{"formula": "cubic AsRb₃S₄", "sg": "I4̄3m", "xc": "LDA", "V/N [A^3/atom]": 29}
{"formula": "orthorhombic MoPt₂", "sg": "Immm", "case": "at 12 GPa", "experimental value": "MoPt2 (Immm) at ambient pressure: volume = 15.06 Å³/atom (diffraction)", "xc": "rev-vdW-DF2", "V/N [A^3/atom]": 15}
{"formula": "tetragonal Au₄Zr", "sg": "I4/m", "xc": "HSE06", "V/N [A^3/atom]": 18}
{"formula": "triclinic CoNiPd₂Sb₈", "sg": "P1̄", "xc": "r²SCAN+rVV10", "V/N [A^3/atom]": 21}
{"formula": "monoclinic Ge₂IrTa₂", "sg": "C2/m", "xc": "PBEsol", "V/N [A^3/atom]": 16}
{"formula": "orthorhombic CrNi₂Rh", "sg": "F222", "case": "-2.4% (001) biaxial strain", "xc": "MACE-MPA-0 (machine-learned potential)", "V/N [A^3/atom]": 12}
{"formula": "Ca6SnSiO2", "sg": "P4/mmm", "xc": "SG4", "V/N [A^3/atom]": 21}
{"formula": "tetragonal Ca₂Cu₂O₂S₂Zn", "sg": "I4/mmm", "case": "+3% (100) biaxial strain", "xc": "r²SCAN", "V/N [A^3/atom]": 15}
{"formula": "cubic Au₃Ta", "sg": "Fm3̄m", "xc": "MACE-MPA-0 (machine-learned potential)", "V/N [A^3/atom]": 18}
{"formula": "orthorhombic SSe₄Sn₄Sr", "sg": "Immm", "xc": "r²SCAN", "V/N [A^3/atom]": 28}
{"formula": "rhombohedral MgPt₄Sn₂Sr", "sg": "R3̄m", "case": "uniaxial [0001] strain of +1%", "xc": "PET-OMAD-S (machine-learned potential)", "V/N [A^3/atom]": 20}
{"formula": "cubic Ge₂O₆PbSr", "sg": "Fm3̄m", "case": "uniaxial [111] strain of +1.5%", "xc": "HSE06", "V/N [A^3/atom]": 11}